Computed values

Compound & Space group & Case & Theory & Remark & Result & measured \\
\hline
Au$_{3}$Co$_{2}$NiO$_{6}$ & C2/m, monoclinic & - & HISS & not the ground state & atomic volume 11.0 Å³ per atom & - \\
CaBO$_{3}$ & P1, triclinic & - & LAK & doubtful & hole conductivity effective mass (directional harmonic mean) 2.780 m0 & - \\
Cs$_{2}$CaCl$_{2}$I$_{2}$ & I4/mmm, tetragonal & - & PBEsol & - & formation energy -2.07 eV per atom & - \\
Mo$_{6}$PtCu & Pm-3, cubic & - & PBEsol & without LO-TO splitting & highest-frequency Γ mode without LO–TO splitting 271 1/cm & - \\
beta-Li$_{3}$Sb & - & under +1.2% shear between [110] and [001] & PBEsol & - & strain energy E$_{s}$ 0.386 meV atom⁻¹; shearing stress 0.604 GPa & - \\
ordered Sc$_{0.5}$Al$_{0.5}$N & P4/mmm, tetragonal & - & PET-OMat-S (machine-learned potential) & - & atomic volume 10.2 Å³ per atom & - \\
SnMoS4 & Pm & - & HISS+SOC & - & calculated electronic band gap 0.00 eV & - \\
Ga$_{2}$AlPBi$_{2}$ & Imm2, orthorhombic & - & PET-OMAD-S (machine-learned potential) & metallic, and in good metals electrons carry most of the heat; the lattice part leaves out scattering by electrons, so may be too high & lowest q = 0 optical phonon frequency ν$_{opt}$ (minus sign if imaginary) 33.39 1/cm; mean κ$_{lat}$ (T = 300 K) 4.689 W/(m K); Tr(κ$_{L}$)/3 at room temperature with zero isotopic mass variance 4.702 W/(m K) & - \\
Zr$_{2}$CS MAX phase & - & (10-10) biaxial strain, ε = -1.5% & HSE06 & - & density of electronic states g(E) within roughly 0.2 eV on either side of the Fermi level 0.175 states/eV per atom & - \\
Au$_{3}$Zn$_{2}$ & Immm, orthorhombic & lattice fixed to that of Au$_{3}$Cu$_{2}$ & PBEsol & - & calculated electronic band gap 0.00 eV & - \\
C40 VSi2 & P6222 & - & MS0 & - & density of electronic states g(E) within roughly 0.2 eV on either side of the Fermi level 0.526 states/eV per atom & - \\
BaMgTe$_{2}$ & Cmcm, orthorhombic & - & HSE06 & - & calculated electronic band gap 2.12 eV & - \\
Ba$_{6}$Te$_{2}$S$_{3}$Se & C2, monoclinic & - & HSE06 & - & calculated E$_{g}$ (direct) 2.776 eV & - \\
Nb$_{2}$W$_{4}$Mo$_{3}$ & P-3m1, trigonal & - & PBEsol & - & lowest q = 0 optical phonon frequency ν$_{opt}$ (minus sign if imaginary) 119.2 1/cm; e-ph resistivity at room temperature (I ∥ ab) 5.079 uOhm cm; phonon resistivity ρ$_{ph}$ parallel to c at room temperature 5.006 uOhm cm; electron-phonon coupling constant λ 0.230; average distance an electron travels between collisions at room temperature 19.14 nm & - \\
CsKAl$_{2}$Pb$_{2}$ & P4mm, tetragonal & - & SCAN+rVV10 & - & atomic volume 33.5 Å³ per atom & - \\
Ca3Tl3Se2SCl3 & Cm & - & rVV10 & - & formation energy -1.67 eV per atom & - \\
MgMnO$_{2}$ & P4/mmm, tetragonal & - & HSE06 & not the ground state & net spin moment 1.25 μ_B/atom & - \\
LaIrSiN & P4/nmm, tetragonal & - & LDA & - & atomic volume 16.1 Å³ per atom & - \\
La2TlO4F & C2/m & - & r²SCAN & - & electron effective mass m* 0.37 m0 & - \\
Zn$_{2}$InPN$_{4}$ & I-4, tetragonal & - & r²SCAN & - & calculated electronic band gap 1.84 eV & - \\
MgScIrGe & F-43m, cubic & - & r²SCAN & without LO-TO splitting & highest-frequency Γ mode without LO–TO splitting 324 1/cm & - \\
dehydroxylated pyrophyllite (Al$_{2}$Si$_{4}$O$_{11}$) & P-1, triclinic & (001) biaxial strain, ε = +2.25% & SevenNet-0+D3(BJ) (machine-learned potential) & - & atomic volume 13.7 Å³ per atom & unstrained Al2Si4O11 (P-1): volume 13.06 Å³/atom (diffraction) \\
Pb$_{3}$Ta$_{2}$O$_{8}$ & R-3m, rhombohedral & - & LDA & doubtful: it includes the strain energy of another functional's geometry & formation energy -2.20 eV per atom & - \\
BaCrF$_{6}$ & R-3m, rhombohedral & (0001) biaxial strain, ε = -1% & r2SCAN+rVV10 & - & atomic volume 13.4 Å³ per atom & unstrained BaCrF6 (R-3m): volume 13.83 Å³/atom (diffraction) \\
Cd$_{4}$MnSe$_{2}$Te$_{3}$ & Imm2, orthorhombic & - & r2SCAN+rVV10 & not the ground state & net spin moment 0.50 μ_B/atom & - \\
WRu & Cmmm, orthorhombic & - & r2SCAN-L & - & density of electronic states g(E) within roughly 0.2 eV on either side of the Fermi level 0.484 states/eV per atom; avg. Fermi velocity v$_{F}$ 4.558 10⁵ m/s & - \\
In$_{3}$Ga$_{3}$Al$_{2}$As$_{8}$ & R3m, rhombohedral & - & r²SCAN & - & mass density 5.034 g cm⁻³; average nearest-neighbour interatomic distance 2.492 Å; a 4.124 Å; c-axis length 81.09 Å; mean bond length between the As site and its 4 nearest neighbours 2.530 Å & - \\
rhombohedral F6NaRh & R-3 & - & SevenNet-0 (machine-learned potential) & doubtful: it relaxed to a cell whose proportions differ from the given one's by over 8% & atomic volume 15.8 Å³ per atom & - \\
TiW3 & Immm & - & HSE06 & - & formation energy -0.03 eV per atom & - \\
HfSSe & P3m1, trigonal & (0001) biaxial strain, ε = -0.8% & r2SCAN+D3(BJ) & - & strain perpendicular to the (0001) plane 0.341 % & - \\
ordered Ru$_{2}$Ge$_{0.5}$Si$_{0.5}$ & P4/mmm, tetragonal & - & r2SCAN-L & - & atomic volume 15.3 Å³ per atom & - \\
Mo$_{2}$Cr$_{3}$Fe & R-3m, rhombohedral & uniaxial [11-20] strain of +3% & PET-OMat-S (machine-learned potential) & without LO-TO splitting & highest-frequency Γ mode without LO–TO splitting 366 1/cm & - \\